Calculated properties

| compound | symmetry | case | experiment | theory | remark | highest optical phonon frequency at Γ [cm-1] |
|---|---|---|---|---|---|---|
| Heusler TiCo2Al | - | - | - | DFT (r2SCAN) | without LO-TO splitting | 352 |
| tetragonal CaAg2Cu4 | I4/mmm | - | - | PET-OMAD-S (machine-learned potential) | without LO-TO splitting | 265 |
| monoclinic Mo2TaVC2 | Cm | - | - | PET-OMat-S (machine-learned potential) | without LO-TO splitting | 713 |
| PbAg2Se2 | P-3m1 | - | - | DFT (LDA) | without LO-TO splitting | 178 |
| Zr2TiSiO8 | Imm2 | - | - | rigid-ion Morse (force field) | without LO-TO splitting | 1022 |
| triclinic potassium tribromide | P-1 | - | - | DFT (PBEsol) | without LO-TO splitting | 166 |
| monoclinic Cu2Ga2SeTe3 | C2 | -3.6% biaxial strain in the (001) plane, other dimensions held | - | PET-OMat-S (machine-learned potential) | without LO-TO splitting | 238 |
| Ca4AsSeSCl | I-4m2 | -1% uniaxial strain along [100] | - | DFT (PBEsol) | without LO-TO splitting | 233 |
| cubic Rh2CuSn | Fm-3m | on the lattice of Rh2CuGe | - | DFT (r2SCAN) | without LO-TO splitting | 265 |
| trigonal Sr3Ag2Mg2P4 | P-3m1 | - | - | DFT (r2SCAN) | without LO-TO splitting | 345 |
| full-Heusler LuPd2Sn | - | +2.25% shear strain between [001] and [110] | - | DFT (r2SCAN) | without LO-TO splitting | 145 |
| LuAs2P | Pm | - | - | PET-OMat-S (machine-learned potential) | without LO-TO splitting | 322 |
| trigonal silver fulminate (AgNCO) | R-3 | at 12 GPa | - | r2SCAN+D3(BJ)-ATM | without LO-TO splitting | 2240 |
| hexagonal CsIrSe2 | P6_3/mmc | on the lattice of CsIrS2 | - | SOGGA11 | without LO-TO splitting | 252 |
| orthorhombic silica | Ibam | - | SiO2 (P42/mnm): highest zone-centre phonon 966.2 cm⁻¹ (Raman) | DFT (r2SCAN) | without LO-TO splitting | 1230 |
| CdZnIn4O8 | R3m | +1.6% biaxial strain in the (0001) plane | - | hybrid DFT (HSE06) | without LO-TO splitting | 627 |
| hexagonal niobium monosulfide | P-6m2 | +2% biaxial strain in the (10-10) plane | - | SevenNet-0 (machine-learned potential) | without LO-TO splitting | 244 |
| MoP | P-6m2 | - | highest zone-centre phonon 409 cm⁻¹ (single crystal, Raman at room temperature) | DFT (r2SCAN) | without LO-TO splitting | 410 |
| beta-WB | Cmcm | - | - | DFT (PBEsol) | without LO-TO splitting | 677 |
| orthorhombic Ga5Sb3Se3 | Pmm2 | - | - | DFT (r2SCAN) | without LO-TO splitting | 276 |
| Heusler TiFe2Sn | Fm-3m | - | - | hybrid DFT (HSE06) | without LO-TO splitting | 294 |
| tetragonal NbAuAl2 | P4/mmm | - | - | rev-vdW-DF2 | without LO-TO splitting | 280 |
| hexagonal TaPdCu | P-6m2 | - | - | DFT (PBEsol) | without LO-TO splitting | 259 |
| tetragonal Ni2AuPb | P4/mmm | - | - | DFT (LDA) | without LO-TO splitting | 199 |